## TiIr (Cmcm)
LDA (VWN) results
density of states within about 0.4 eV of the Fermi level: 0.815 states/eV per atom

## Co8NiPt2 (Cm)
PET-OMat-S (machine-learned potential) results
energy of formation: -0.03 eV per atom

## pyrite-type PtN2, Ni on the Pt site (Ni_Pt), 1/16 substitution
HSE06 results
remark: doubtful: it includes the strain energy of another functional's geometry
substitution energy: 0.33 eV

## wurtzite ZnSe, Zr on the Zn site (Zr_Zn), 1/24 substitution
PBEsol results
remark: doubtful: the moment doesn't fit the electron count, so bands are partly filled on this k-mesh
net spin moment of the cell: 1.75 μB
largest spin moment on one atom: 0.878 μB

## TaFe4Au (F-43m), Zn on the Au site (Zn_Au), 1/4 substitution
PBEsol+DMFT results
largest lasting moment of a d shell in the paramagnet: 1.403 μB
largest instantaneous moment of a d shell: 2.176 μB

## Au3Zn8 (C2/m)
r²SCAN+SOC results
density of states within about 0.4 eV of the Fermi level: 0.203 states/eV per atom

## MnFe5CoNi5 (P4mm), Cr substituting for Fe (site 4 of 5), 20% Cr
PBEsol results
density of states within about 0.4 eV of the Fermi level: 1.034 states/eV per atom
spin polarisation near the Fermi level: -5.66 %
net spin moment of the cell: 12.95 μB
largest spin moment on one atom: 2.501 μB

## TaWN (P31m)
PBEsol results
density of states within about 0.4 eV of the Fermi level: 0.484 states/eV per atom

## Mg3WRh4 (I4/mmm)
r²SCAN results
lattice constant a: 4.357 Å
lattice constant c: 12.40 Å
density: 9.430 g/cm³
mean distance to the nearest neighbour: 2.649 Å
shortest distance between two atoms: 2.634 Å

## WFe2Ni (I-4m2)
r²SCAN results
net moment: 0.83 μB per atom

## UPt3 (P63/mmc)
optB86b-vdW+SOC results
density of states within about 0.2 eV of the Fermi level: 1.755 states/eV per atom
largest spin moment on one atom: 0.872 μB
largest orbital moment on one atom, in size: 1.315 μB
experimental value: ordered moment 0.02 μB (for U, neutron scattering)

## CuGeSiP3(010) surface (Cm), 3.7 Å thick film
r²SCAN results
mean distance to the nearest neighbour: 2.211 Å
distance between the film's outermost nuclei: 2.753 Å
shortest distance between two atoms: 2.176 Å

## ordered In0.5Ga0.5Bi(110) surface (I-42d), 9.2 Å thick film
PBEsol results
ionization potential: 4.11 eV

## ordered BeHg0.5Zn0.5Te2(11-20) surface (P3m1), 6.3 Å thick film
r²SCAN+SOC results
remark: doubtful: it includes the strain energy of another functional's geometry
surface energy: 0.20 J/m²

## Y8SiAs4S3 (R-3m), neutral As vacancy (V_As) (site 1 of 2), 32-atom supercell
r²SCAN results
mean outward shift of the defect site's first shell of neighbours: 0.036 Å
largest shift of a host atom: 0.038 Å

## ordered Mg0.2Zn0.8Se (I-4), neutral Se interstitial (Se_i), 30-atom supercell
HSE06 results
largest shift of a host atom: 1.055 Å

## Ca4Au5In(110) surface (P4/mmm), 10.1 Å thick film
r²SCAN results
mean distance to the nearest neighbour: 2.983 Å
distance between the film's outermost nuclei: 7.956 Å
shortest distance between two atoms: 2.950 Å

## La2Sc3(11-20) surface (R-3m), 6.8 Å thick film
r²SCAN results
mean distance to the nearest neighbour: 3.189 Å
distance between the film's outermost nuclei: 5.306 Å
shortest distance between two atoms: 3.067 Å

## Sc8C3NS3 (R-3m), Y substituting for Sc (6-fold site), 1 in 16
r²SCAN+SOC results
remark: doubtful: it includes the strain energy of another functional's geometry
substitution energy: 0.58 eV

## Y2AuIn8 (P4/mmm), neutral interstitial C (C_i), 33-atom supercell
r²SCAN results
density of states within about 0.4 eV of the Fermi level: 0.383 states/eV per atom

## BaCrSeO6 (C2)
mBJ results
largest spin moment on one atom: 1.713 μB

## CeNi2As2 (P4/nmm), (100) surface, 4.2 Å film
optPBE-vdW results
density of states within about 0.2 eV of the Fermi level: 1.722 states/eV per atom

## ordered Cs1.5KLi0.5Bi (R-3m)
TPSS results
remark: doubtful
hole mass (harmonic mean over directions): 1.647 m_e

## ScNiAl2 (Cmcm), (001) surface, 13.3 Å film
HSE06 results
calculated band gap: 0.00 eV

## RbBC4N4 (I4_1/a), neutral antisite C on the B sublattice (C_B), supercell size: 40 atoms, reference: pure elements
PBEsol results
defect formation energy: 4.82 eV

## PbCdSeTe (P1), neutral Pb-on-Se antisite (next to 1 Cd and 2 Pb), 36-atom cell, from the pure elements
r²SCAN+rVV10 results
remark: doubtful: it includes the strain energy of another functional's geometry
defect formation energy: 1.81 eV

## RhCu8(110) surface (I4/mmm), 16.1 Å thick film
PBEsol results
surface energy: 1.85 J/m²

## TlNiGaF6 (P312), neutral interstitial O (O_i), supercell size: 27 atoms, reference: pure elements
BEEF-vdW results
remark: doubtful: it includes the strain energy of another functional's geometry
defect formation energy: 2.17 eV

## PtAg3Zn4 (P4/mmm), (110) surface, 10.2 Å film
HSE06 results
calculated band gap: 0.00 eV

## Li2TaBiO6 (R3)
HISS results
calculated widest gap near the Fermi level: 3.786 eV
calculated gap between filled and empty levels: 3.786 eV

## B5N4P(100) surface (I-4), 12.1 Å thick film
HSE06 results
surface energy: 3.94 J/m²

## TiWB2 (Amm2), neutral Ti vacancy, 28-atom cell
PBEsol results
density of states within about 0.4 eV of the Fermi level: 0.304 states/eV per atom